DFT results

Within HSE, orthorhombic Zn2TaN3 [Imm2] is found to have a computed band gap of 3.2 eV. In the lab, Zn2TaN3 (alloy, P63mc) shows a band gap of 2.4 eV (film, UV-Vis absorption).

Within r²SCAN, orthorhombic Rb6Cu3MnTa2Se4S8 [Fddd] is found to have a computed band gap of 0.0 eV.

Within r²SCAN, rhombohedral Mg6HgH12 [R-3] is found to have a computed band gap of 3.2 eV.

Within HSE, Sr3BSbN2 [P212121] is found to have a computed band gap of 1.2 eV.

orthorhombic CuBe2P2N5 [Cmc2_1] was studied in DD-r2SCANH with spin-orbit coupling, where its computed band gap equals 5.1 eV.

Within HSE06+D3, rhombohedral CdGaPS [R3m] is found to have a computed band gap of 2.3 eV.

Within r2SCANh, triclinic Lu15Ti7WO39(OH) [P1] is found to have a computed band gap of 3.7 eV.

orthorhombic lanthanum indate [Pnma] was studied in an optimally tuned hybrid with spin-orbit coupling, where its computed band gap equals 4.8 eV.

Within DD-r2SCANH with spin-orbit coupling, orthorhombic ordered Rb2Ba0.5Ca0.5H4 [Pmna] is found to have a computed band gap of 5.5 eV.

Within r2SCANh, tetragonal Li2PbHgTe4 [I-42m] is found to have a computed band gap of 0.7 eV.

monoclinic ordered K0.5Na0.5GaTi2O6 [P2_1/m] was studied in HSE06 with spin-orbit coupling, where its computed band gap equals 4.8 eV.

Within HSE, GeTeO5 [P21/c] is found to have a computed band gap of 2.4 eV.

Within HSE, tetragonal Mo17FeSi36 [P4/mmm] is found to have a computed band gap of 0.0 eV.

monoclinic Ni2Pt5O12 [P2/m] was studied in r2SCAN+U, where its computed band gap equals 1.4 eV.

Within HSE, Cu2ReCl6 [P21/c] is found to have a computed band gap of 2.4 eV.

orthorhombic CaSn2O5 [Cmcm] was studied in HSE, where its computed band gap equals 3.3 eV.